Calculated properties

Ba3O9Ti2Zr in #35, +1.6% biaxial strain in the (100) plane, other dimensions held; PBEsol; mean electron mass: 0.64 m_e
AlBrCuI3 in #8; LDA; mean electron mass: 0.61 m_e
CoNaO2 in #164; GW (G0W0@PBEsol); theoretical smallest direct gap: 1.683 eV
simple cubic Sn; LAK; volume: 31.5 Å³/atom; vs measured: Sn (I41/amd): volume = 27.05 Å³/atom (diffraction)
Co2NbPt in #123, +2% uniaxial strain along [110]; PBEsol; density of states within about 0.2 eV of the Fermi level: 0.557 states/eV per atom; mean Fermi velocity: 3.037 10⁵ m/s; spin polarisation near the Fermi level: -35.10 %; largest spin moment on one atom: 0.444 μB; energy relative to the unstrained cell: 5.616 meV/atom; uniaxial stress, positive in tension: 6.890 GPa
As3Ga2In4N3 in #8; PBEsol (remark: doubtful: it includes the strain energy of another functional's geometry); energy of formation: 0.00 eV/atom
CuLuSn in #186, +1.6% biaxial strain in the (10-10) plane; r2SCAN; volume: 20.9 Å³/atom
L21 Cu2NiSn; r2SCAN; density of states within about 0.2 eV of the Fermi level: 0.406 states/eV per atom; mean Fermi velocity: 7.908 10⁵ m/s